Within DFT-LDA, monoclinic CGe3Pb2 [Cm, no. 8] (remark: without LO-TO splitting) is found to have a top zone-centre optical mode of 618 cm^-1.

Within B3PW91, rhombohedral CsGeCl3 [R3m] is found to have a cell volume per atom of 34.7 Å³ per atom.

Within SevenNet-l3i5 (machine-learned potential), monoclinic Cu2HgS2SeSiTe [Cm, no. 8] (-1.5% uniaxial strain along [100], other dimensions held) (remark: without LO-TO splitting) is found to have a top zone-centre optical mode of 450 cm^-1.

Within HSE06 hybrid DFT, Cu3TaSSe3 [R3m] is found to have a calculated energy band gap of 2.51 eV.

Within r2SCAN meta-GGA, orthorhombic GaNb [Cmcm, no. 63] (-1.5% biaxial strain in the (010) plane) is found to have a lowest Γ-point phonon frequency excluding acoustic modes (imaginary reported as negative) of 92.56 cm^-1.

Within HSE06 hybrid DFT, orthorhombic B3W2 [Imm2, no. 44] (remark: without LO-TO splitting) is found to have a top zone-centre optical mode of 836 cm^-1.

Within GGA-PBEsol, orthorhombic ClCs2I3Zn [Immm, no. 71] is found to have an aggregate shear-wave velocity VS of 1.019 km s⁻¹ and a θD from elastic constants of 100.5 K.

Within PET-OMAD-S (machine-learned potential), cubic Co4Si7Sn [P-43m, no. 215] is found to have an aggregate shear-wave velocity VS of 3.272 km s⁻¹ and a θD from elastic constants of 460.5 K.

trigonal SeTeZn2 [P3m1, no. 156] was studied in r2SCAN meta-GGA, where its cell volume per atom equals 25.6 Å³ per atom.

Na2HgTe2 [I4/mmm] was studied in GGA-PBEsol, where its optical constant k at λ = 193 nm equals 1.627.

Within r2SCAN meta-GGA, ZrTa3Si4Te4 [I4mm] (remark: doubtful: it includes the strain energy of another functional's geometry) is found to have a heat of formation of -0.53 eV atom⁻¹.

tetragonal GeO4Zr [I41/amd, no. 141] (+1% biaxial strain in the (001) plane, other dimensions held) was studied in r2SCAN meta-GGA, where its total energy per atom referenced to zero strain equals 3.205 meV/atom and its average in-plane stress (σxx + σyy)/2 (tensile > 0) equals 4.235 GPa.

orthorhombic Hg4MgSTe4 [Imm2, no. 44] was studied in PET-OMat-S (machine-learned potential), where its heat of formation equals -0.33 eV atom⁻¹.

Within N12-SX, tetragonal Mg2STe [I-42d, no. 122] is found to have a calculated energy band gap of 3.60 eV.

orthorhombic Cs2Rb6SeTe3 [Fmm2, no. 42] was studied in r2SCAN meta-GGA, where its heat of formation equals -1.22 eV atom⁻¹.

tetragonal AgBa2CuF2Te2 [P-4m2, no. 115] (at 3 GPa) was studied in r2SCAN meta-GGA, where its ΔV/V equals -5.484 %.

Within HSE06 hybrid DFT, orthorhombic FrI4Na3 [Cmmm, no. 65] is found to have a calculated energy band gap of 4.10 eV.

monoclinic N6Zn [P21/c, no. 14] (+1.5% biaxial strain in the (100) plane) was studied in rVV10, where its total energy per atom referenced to zero strain equals 0.721 meV/atom and its average in-plane stress (σxx + σyy)/2 (tensile > 0) equals 0.474 GPa.

monoclinic BaO3Sn2 [C2/c, no. 15] was studied in HSE06 hybrid DFT, where its calculated energy band gap equals 1.74 eV.

hexagonal RhSn [P63/mmc, no. 194] was studied in DFT-LDA, where its cell volume per atom equals 18.4 Å³ per atom. As measured, RhSn (P213) has a volume of 16.90 Å³/atom (diffraction).

cubic CGaMg3 [Pm-3m, no. 221] was studied in r2SCAN meta-GGA (remark: without LO-TO splitting), where its top zone-centre optical mode equals 570 cm^-1.

LaYOs4 [F-43m] was studied in SevenNet-0 (machine-learned potential), where its bulk modulus B0 equals 187 GPa.

MgNb2Rh3 [P4/mmm] was studied in GGA-PBEsol (remark: without LO-TO splitting), where its top zone-centre optical mode equals 297 cm^-1.

cubic Ge3Ni4Sn5 [P-43m, no. 215] was studied in rMS-RPBEl (remark: doubtful), where its DOS near EF (about ±0.4 eV) equals 0.369 states/eV per atom.

Within r2SCAN meta-GGA, chalcopyrite N2SnZn (-1% biaxial strain in the (001) plane) is found to have a cell volume per atom of 13.4 Å³ per atom.

rhombohedral AgCaISe [R-3m, no. 166] was studied in DSH, where its calculated smallest valence-to-conduction band gap at the same k-point equals 3.442 eV.

Within PET-MAD-S 1.6 (machine-learned potential), HgZn7Te8 [P3m1] is found to have a lowest Γ-point phonon frequency excluding acoustic modes (imaginary reported as negative) of 17.90 cm^-1, an average lattice thermal conductivity at 300 K of 4.624 W/m-K, a phonon thermal conductivity perpendicular to the c-axis at 300 K of 5.682 W/m-K, a κL along the c axis at 300 K of 2.507 W/m-K and an average κL at 300 K (isotopically pure) of 4.781 W/m-K.

HfVSn [I4/mmm] was studied in BLYP, where its cell volume per atom equals 20.4 Å³ per atom.

Within r2SCAN meta-GGA, trigonal HgMg2Se8Zn5 [P3m1, no. 156] (+3% uniaxial strain along [11-20]) is found to have a cell volume per atom of 24.6 Å³ per atom.

monoclinic Mo2O8Zr [C2/m, no. 12] (+1.12% shear strain between [100] and [010]) was studied in DD-r²SCANH, where its calculated smallest valence-to-conduction band gap at the same k-point equals 5.496 eV.

Within PET-OMAD-S (machine-learned potential), hexagonal Al2Ge [P63/mmc, no. 194] (remark: doubtful: it includes the strain energy of another functional's geometry) is found to have a heat of formation of 0.22 eV atom⁻¹.

Within optB88-vdW, orthorhombic AlCu2Pt [Pmm2, no. 25] is found to have a cell volume per atom of 13.5 Å³ per atom.